CH6BF4N3 [R3m, no. 160], under an applied pressure of 2 GPa by r2SCAN+D3(BJ) -> atomic volume 8.0 Å^3/atom; vs experimental value: CH6BF4N3 (R3m) at ambient pressure: volume = 9.73 Å³/atom (diffraction)
SnSiO4 [P312], +1.5% biaxial strain in the (0001) plane by DFT (PBEsol) -> atomic volume 19.9 Å^3/atom
sodium metatantalate (NaTaO3) [Cmcm, no. 63] by DFT (PBEsol) -> atomic volume 11.8 Å^3/atom; vs experimental value: NaTaO3 (Pnma): volume = 11.74 Å³/atom (diffraction)
SrMgSi [Pnma, no. 62], uniaxially strained by -1% along [100] by r2SCAN meta-GGA -> atomic volume 25.2 Å^3/atom
MoSeTe [P1] by rev-vdW-DF2 -> atomic volume 23.7 Å^3/atom
alpha-TeO2 [P41212], +2% uniaxial strain along [001] by r2SCAN meta-GGA -> atomic volume 15.1 Å^3/atom; vs experimental value: unstrained TeO2 (P41212): volume = 14.66 Å³/atom (diffraction)
Zr6In2N [P4/mmm], +1% uniaxial strain along [110] by r2SCAN meta-GGA -> atomic volume 20.2 Å^3/atom
Co3P2O8 [P-1, no. 2] by MACE-MPA-0 (machine-learned potential) -> atomic volume 11.9 Å^3/atom; vs experimental value: Co3P2O8 (P21/c): volume = 11.17 Å³/atom (diffraction)